First-principles data

Q: What does PBEsol give for a (010)-oriented surface of NbW3 in Cmmm, No. 65 (9.0 Å thick film)?
A: The work function φ is 4.80 eV.

Task: estimate the PBEsol result for a (100)-oriented surface of GeSbTi in P4/nmm, No. 129 (9.2 Å thick film).
Answer: work function φ 4.30 eV

Task: estimate the PBEsol result for the (0001) surface of Cu3Sn in P63/mmc (8.6 Å film).
Answer: work function φ 4.51 eV

Q: What does r2SCAN give for a (100)-oriented surface of ordered ReNi2Ga0.5Al0.5 in C2/m, No. 12 (3.5 Å thick film)?
A: The work function φ is 4.70 eV.

Task: estimate the PW91 result for a (100)-oriented surface of AgAu2CuSn2 in Immm, No. 71 (4.1 Å thick film).
Answer: work function φ 4.04 eV

Task: estimate the PBE result for a (0001)-oriented film of In (approximately 8 Å thick, with Al on the outermost In sites).
Answer: work function φ 4.38 eV

Q: What does RPBE give for a (111)-oriented surface of face-centered cubic Pd (9.0 Å thick film)?
A: The work function φ is 4.88 eV.
Measurements on the (111) surface of Pd (Fm-3m) find a work function of 5.55 eV ((111) face).

Task: estimate the PBEsol result for a (11-20)-oriented surface of AlCu in P-6m2, No. 187 (9.7 Å thick film).
Answer: work function φ 4.13 eV

Q: What does AM05 give for a (111)-oriented surface of CaF2-type CoSi2 (15.4 Å thick film)?
A: The work function φ is 5.07 eV.
Experimentally, CoSi2 (Fm-3m) has a work function of 4.55 eV (polycrystal).

Q: What does PBE give for a (11-20)-oriented film of LiPd (approximately 10 Å thick, with Zn on the outermost Li sites)?
A: The work function φ is 4.36 eV.

Task: estimate the PBEsol result for a (110)-oriented surface of β-Sn (10.3 Å thick film).
Answer: work function φ 4.26 eV
Experimentally, Sn (I41/amd) has a work function of 4.42 eV.

Q: What does PBE give for a (001)-oriented surface of c-S2Ti (7.4 Å thick film)?
A: The work function φ is 5.72 eV.

Task: estimate the vdW-DF-cx result for the (0001) surface of Ag in R-3m (21.3 Å film) (remark: doubtful).
Answer: work function φ 4.69 eV
Experimentally, Ag (phase not stated) has a work function of 4.64 eV (one particular crystal face).

Q: What does PBE give for a (0001)-oriented surface of A7 Sb (18.4 Å thick film)?
A: The work function φ is 4.23 eV.
As measured, Sb (R-3m) has a work function of 4.7 eV.

Task: estimate the optB88-vdW result for the (11-20) surface of HfZrTiN3 in P3m1 (7.8 Å film).
Answer: work function φ 3.42 eV

Task: estimate the PBE result for the (100) surface of SrCu2Sb2 in P4/nmm (4.6 Å film).
Answer: work function φ 3.89 eV

Task: estimate the PW91 result for a 2D sheet of S4SnZr in P2/m, No. 10 (4-layer slab).
Answer: work function φ 6.50 eV

Task: estimate the PBEsol result for a (11-20)-oriented surface of ordered MnS0.5Se0.5 in P3m1, No. 156 (6.0 Å thick film) (remark: not the ground state).
Answer: work function φ 4.98 eV

Task: estimate the r2SCAN result for a (100)-oriented surface of Ge2NbSi2W in C2/m, No. 12 (4.1 Å thick film).
Answer: work function φ 4.50 eV

Task: estimate the r²SCAN+rVV10 result for a (0001)-oriented surface of Mo2W in P-3m1, No. 164 (10.9 Å thick film).
Answer: work function φ 4.11 eV

Q: What does r2SCAN give for a (10-10)-oriented surface of NZr in P6_3/mmc, No. 194 (8.2 Å thick film)?
A: The work function φ is 4.02 eV.
As measured, NZr (Fm-3m) has a work function of 3.9 eV.

Q: What does LDA give for a (001)-oriented surface of η-AuSn4 in Ccce, No. 68 (6.7 Å thick film)?
A: The work function φ is 4.25 eV.

Q: What does PBEsol give for the (11-20) surface of LuHf2Zr in P-6m2 (9.7 Å film)?
A: The work function φ is 3.14 eV.

Task: estimate the LDA result for a 2D sheet of Pt3Se8V in P-3m1, No. 164 (layer number N = 1).
Answer: work function φ 5.62 eV

Task: estimate the PBE result for a (100)-oriented film of PW (approximately 9 Å thick, with Sb on the outermost P sites).
Answer: work function φ 4.71 eV

Q: What does LDA give for a (101)-oriented surface of Bi2Cu in I4/mcm, No. 140 (6.6 Å thick film)?
A: The work function φ is 4.41 eV.

Task: estimate the PBEsol result for a (10-10)-oriented film of N3Nb2Ta (approximately 7 Å in thickness, {11-20}-oriented with respect to the parent hexagonal axes).
Answer: work function φ 4.22 eV

Task: estimate the PBEsol result for a (001)-oriented film of NiSi (thickness ≈ 11 Å).
Answer: work function φ 4.47 eV

Task: estimate the LDA result for the neutral Te vacancy (next to 3 Sc) in a sheet of BiSSc3Se2Te3 (supercell of 20 atoms) (remark: doubtful).
Answer: work function φ 4.85 eV

Task: estimate the PBE result for a (010)-oriented surface of Fe2GaN3 in Imm2, No. 44 (4.7 Å thick film) (remark: doubtful).
Answer: work function φ 5.62 eV

Task: estimate the PBE result for a (100)-oriented surface of CaMnSi in P4/nmm, No. 129 (9.8 Å thick film).
Answer: work function φ 3.37 eV

Q: What does vdW-DF-cx give for a (0001)-oriented surface of Mo3NaSe3 in P6_3/m, No. 176 (11.3 Å thick film)?
A: The work function φ is 4.39 eV.